{"formula": "cubic LaAlO3", "xc": "PBE+D3(BJ)", "computed band gap E_g [eV]": 3.3, "expt.": "LaAlO3 (amorphous): band gap 5.6 eV"}
{"formula": "A-Gd2O3", "case": "-0.5% equibiaxial strain in (0001)", "xc": "rigid-ion Morse (force field)", "average volume per atom [Å^3/atom]": 15, "expt.": "unstrained Gd2O3 (Ia-3): volume 15.80 Å³/atom (293 K, diffraction)"}
{"formula": "Sr2SnS4", "sg": "Ama2", "xc": "GLLB-SC", "computed smallest valence-to-conduction band gap at the same k-point [eV]": 4.587}
{"formula": "Fe2Co3Pt3", "sg": "P-4m2", "xc": "DFT (PBE)", "electronic density of states near the Fermi level (within about 0.2 eV) [states/eV per atom]": 0.800, "spin polarization P close to the Fermi level [%]": -58.52, "largest on-site spin moment [μ_B]": 3.053}
{"formula": "HfSiC2", "sg": "P3m1", "xc": "RPBE", "heat of formation [eV/atom]": -0.1}
{"formula": "BaO2", "sg": "Pnma", "xc": "DFT (PBEsol)", "energy relative to the I4/mmm phase [meV atom⁻¹]": 14.86}
{"formula": "Li6NbAsO8", "sg": "P2", "case": "+3% [010] uniaxial strain", "xc": "DFT (PBEsol)", "strain energy E_s [meV atom⁻¹]": 3.045, "uniaxial stress (tension positive) [GPa]": 3.629}
{"formula": "hexagonal BN", "xc": "r2SCAN+rVV10", "remark": "doubtful", "harmonic mean of the directional hole effective masses [m_e]": 1.008}
{"formula": "WMo3S8", "sg": "P-6m2", "case": "-0.75% [11-20] uniaxial strain", "xc": "DFT (r2SCAN)", "remark": "doubtful", "conduction-band effective mass [m_e]": 0.57}
{"formula": "D019 Ti3Ga", "case": "+0.75% [11-20] uniaxial strain", "xc": "PET-MAD-S 1.6+D3(BJ) (machine-learned potential)", "remark": "without LO-TO splitting", "highest Γ-point phonon frequency [1/cm]": 291}
{"formula": "cubic perovskite MgTiO3", "case": "at 8 GPa", "xc": "BLYP", "lowest optical phonon frequency at Γ (imaginary shown as negative) [1/cm]": -235.7}
{"formula": "B4P2AsSb", "sg": "Pmm2", "xc": "MACE-MPA-0 (machine-learned potential)", "heat of formation [eV/atom]": 0.0}
{"formula": "tetragonal BaTiO3", "sg": "P4mm", "case": "at 8 GPa", "xc": "optB88-vdW", "average volume per atom [Å^3/atom]": 13, "expt.": "BaTiO3 (P4mm) at ambient pressure: volume 12.81 Å³/atom (298 K, diffraction)"}
{"formula": "SnSi4C5", "sg": "P3m1", "case": "-3% [1-100] uniaxial strain", "xc": "DFT (PBE)", "average volume per atom [Å^3/atom]": 11}
{"formula": "W3Ge2Si4", "sg": "Cm", "case": "+2.25% equibiaxial strain in (100)", "xc": "DFT (r2SCAN)", "remark": "doubtful", "electronic density of states near the Fermi level (within about 0.2 eV) [states/eV per atom]": 0.108}
{"formula": "TiTaCo8Cu2", "sg": "R3m", "case": "-3% uniaxial strain along [0001]", "xc": "DFT (PBE)", "remark": "doubtful", "magnetization M [μB/atom]": 0.5}